DFT results

HfRe2 (space group P63/mmc), +1.5% biaxial strain in the (0001) plane
functional: DFT-PBEsol
density of states within about 0.4 eV of the Fermi level: 0.875 states/eV per atom
energy relative to the unstrained cell: 9.950 meV/atom
mean in-plane stress, positive in tension: 6.180 GPa

orthorhombic NiVAs2 (space group Pmn21, no. 31)
functional: MACE-MPA-0 (machine-learned potential)
shear modulus (Hill average): 59.58 GPa
Young's modulus (Hill average): 151.4 GPa
Poisson's ratio (Hill average): 0.271
longitudinal speed of sound in a polycrystal: 5.126 km/s
transverse speed of sound in a polycrystal: 2.874 km/s
elastic Debye temperature: 386.7 K

perovskite yttrium chromite, AFM stacking of FM (010) layers
functional: DFT-PBE
density: 5.636 g/cm³
mean distance to the nearest neighbour: 2.046 Å
experimental value: YCrO3 (Pnma): density 5780 kg/m³

rock-salt scandium nitride, biaxial ε∥ = +2%, (001) plane
functional: AM05
remark: without LO-TO splitting
highest zone-center phonon: 338 cm-1
experimental value: ScN (Fm-3m): highest zone-centre phonon 340.7 cm⁻¹ (film, spectroscopic ellipsometry)

ScAlN2 (space group R-3m)
functional: DFT (LDA)
theoretical smallest direct gap: 2.454 eV

rhombohedral In2PAs (space group R3m, no. 160)
functional: PW91
volume: 28.4 Å³/atom

monoclinic HfPtSe4 (space group P2/m, no. 10)
functional: PBE+D3(BJ)
lowest optical phonon at the zone centre (negative if imaginary): -86.29 cm⁻¹

orthorhombic Al4P2BiSb (space group Pmm2, no. 25), uniaxial ε_[010] = +2.4%, ε⊥ = 0
functional: PBE+D3(BJ)
theoretical band gap: 0.15 eV